crystal & symmetry & system & theory & result & lab value \\
\hline
CaOs₂Si₂ & I4/mmm, #139 & - & anisotropic Eliashberg theory in PBEsol & anisotropic Eliashberg Tc 0.0 K & - \\
CaHfF₆ & Fm3̄m, #225 & - & r2SCAN meta-GGA & density 3.59 g/cm3; decomposition energy (negative if stable) 26 meV per atom; atomization energy per atom 5.85 eV per atom & - \\
Cu₃TaPdTe₄ & P4̄3m, #215 & temperature: 300, bands: hse06, carriers: electrons, doping: 19 & perturbation theory (r2SCAN) & ε∞ (AMSET input) 12.3 & - \\
LiMg₃Au₄Ge₄ & P4̄3m, #215 & - & r2SCAN, for the best-conducting or the mean polarisation & Epl of the lowest plasmon mode (best-conducting or average polarization) 2.59 eV & - \\
CsHgBrCl₂ & P3₂21, #154 & - & r2SCAN+rVV10 & enthalpy of formation -1.39 eV per atom & - \\
LiAg3Br4 & P-43m & - & r2SCAN+rVV10 & density 4.78 g/cm3; atomization energy per atom 2.83 eV per atom & - \\
SbAsTe₃ & P3̄m1, #164 & - & r2SCAN with spin-orbit coupling & VB-edge spin splitting Δv from r2SCAN 0.000 meV; Rashba spin-orbit coupling strength at the top of the valence band in r2SCAN 0.00 eV Å; spin splitting at the bottom of the conduction band with the r2SCAN meta-GGA 0.000 meV; Rashba parameter at the conduction band minimum (r2SCAN) 0.00 eV Å; valley splitting at the valence band maximum (r2SCAN) 0.000 meV & - \\
gadolinium nickelate & R3̄c, #167 & - & r2SCAN meta-GGA & atomic volume 10.6 Å³/atom & - \\
NaCuZrSe₃ & Pnma, #62 & - & HSE06 hybrid DFT & atomic volume 22.7 Å³/atom & - \\
Ca₂CuAlC₂ & Ibam, #72 & - & r2SCAN+rVV10 & atomic volume 13.9 Å³/atom & - \\
KNa2Ag3Sb2 & R-3m & temperature: 600, bands: hse06, doping: 20 & Boltzmann transport at a constant relaxation time (r2SCAN's bands fitted to HSE06's, with spin-orbit coupling) & thermopower at 600 K for hole doping of 10²⁰ cm⁻³ within the constant scattering time approximation 112 uV/K; p-type conductivity mass at 600 K and a doping level of 10²⁰ cm⁻³ 0.58 m₀; Nv*K* for holes (p = 10²⁰ cm⁻³, T = 600 K) 0.7; maximum p-type power factor at 600 K (τ = 10 fs) 6.3 μW/(cm K²); maximum p-type power factor along the best axis at 600 K (τ = 10 fs) 37.9 μW/(cm K²); best-to-worst-axis S²σ ratio at 600 K, at the hole concentration that maximizes the best-axis S²σ 3.8 & - \\
NaScCl₄ & P2/m, #10 & - & HSE06+D3 & atomic volume 23.8 Å³/atom & NaScCl4 (Pbcn): volume = 25.52 Å³/atom (diffraction) \\
sodium metavanadate & R3m, #160 & - & r2SCAN meta-GGA & calculated direct gap Eg^dir 2.89 eV & NaVO3 (C2/c): band gap = 3.1 eV (powder, 295 K, diffuse reflectance) \\
K₂CdSnS₄ & I4̄, #82 & - & r2SCAN meta-GGA & ε∞ 4.20; lowest zone-center optical phonon frequency 56 cm⁻¹; highest zone-centre vibrational frequency including the LO shift 378 cm⁻¹; average frequency of the IR-active modes 77 cm⁻¹ & - \\
potassium thiogallate & R3̄m, #166 & - & r2SCAN meta-GGA & calculated energy gap 2.00 eV & - \\
BaSr3Cu8O16 & Cmmm & - & GGA-PBEsol & atomic volume 14.2 Å³/atom & - \\
CsTaTe₃ & P6₃/mmc, #194 & - & r2SCAN+rVV10 & enthalpy of formation -0.74 eV per atom & - \\
ordered Cs₀.₅Li₀.₅Br & P4/nmm, #129 & - & r2SCAN+rVV10 & pressure derivative of the average refractive index (dn/dP) 27.69 10⁻³ per GPa; maximum stress-optic coefficient 29.3 per TPa; maximum acousto-optical figure of merit n⁶p²/(ρv³) for longitudinal sound waves 24.14 10⁻¹⁵ s³/kg; Brillouin figure (n⁷p²/ρv)_max 252.3 10⁻⁹ m² s/kg & - \\
Rb₂SnAs₂ & Ibam, #72 & temperature: 300 & Boltzmann equation in r2SCAN+rVV10 & average κL at room temperature (BTE, r2SCAN) 0.88 W/(m K); lowest directional κL at room temperature (r2SCAN, phonon BTE) 0.58 W/(m K); κL anisotropy (max/min) at room temperature from the r²SCAN phonon BTE 2.35 & - \\
ordered ZrI₁.₅Cl₀.₅ & Pmn2₁, #31 & - & r2SCAN+rVV10 & density 5.48 g/cm3; decomposition energy (negative if stable) 42 meV per atom; atomization energy per atom 4.19 eV per atom & - \\
NaPb₂Br₅ & C2/c, #15 & - & r2SCAN+rVV10 & lowest zone-center optical phonon frequency 25 cm⁻¹; highest zone-centre vibrational frequency including the LO shift 209 cm⁻¹; average frequency of the IR-active modes 32 cm⁻¹ & - \\
V₄MoO₁₃ & P1, #1 & - & r2SCAN meta-GGA & density 3.62 g/cm3; decomposition energy (negative if stable) 19 meV per atom; atomization energy per atom 5.77 eV per atom & - \\
NH4SiH2Cl & P-1 & - & HSE06 hybrid DFT & calculated direct gap Eg^dir 3.96 eV & - \\
defect chalcopyrite cadmium indium telluride & - & - & r2SCAN with spin-orbit coupling & Rashba spin-orbit coupling strength at the top of the valence band in r2SCAN 0.20 eV Å; valley splitting at the valence band maximum (r2SCAN) 0.000 meV & - \\
BaTlInGa2 & I-4m2 & - & r2SCAN meta-GGA & net magnetization 0.00 μB/atom & - \\
bismuth antimonide & R3̄m, #166 & - & r2SCAN meta-GGA & planar-surface αs 34 %; localized surface plasmon resonance quality factor −ε1/ε2 at 250 nm 0.90; reflectance at 250 nm 55 %; daylight transmittance at a film thickness of 10 nm 10 %; polarization-dependent reflectance difference (250 nm) 2 points; second-highest principal plasma energy divided by the highest 1 & - \\
La₄P₃Se & Pm3̄m, #221 & - & r2SCAN+rVV10 & atomic volume 27.7 Å³/atom & - \\
Pb₂TiGeO₆ & I4mm, #107 & temperature: 300, bands: hse06, carriers: holes, doping: 19 & derived from HSE06 and from r2SCAN's bands fitted to HSE06's (with spin-orbit coupling) & calculated Eg^SOC 3.23 eV & - \\
zinc blende cadmium telluride & F4̄3m, #216 & start: r²SCAN & G0W0@r2SCAN & minimum direct gap from r²SCAN-based G₀W₀ 1.74 eV; G₀W₀/r²SCAN gap difference Eg(direct) − Eg(fundamental) 0.00 eV & band gap = 1.49 eV (300 K) \\
thallium molybdate & C2, #5 & - & r2SCAN+rVV10 & enthalpy of formation -1.68 eV per atom & - \\
antimony trifluoride & Ama2, #40 & - & r2SCAN+D3 & net magnetization 0.00 μB/atom & - \\
NaGaOSe & Pmc2₁, #26 & - & r2SCAN+rVV10 & atomic volume 19.6 Å³/atom & - \\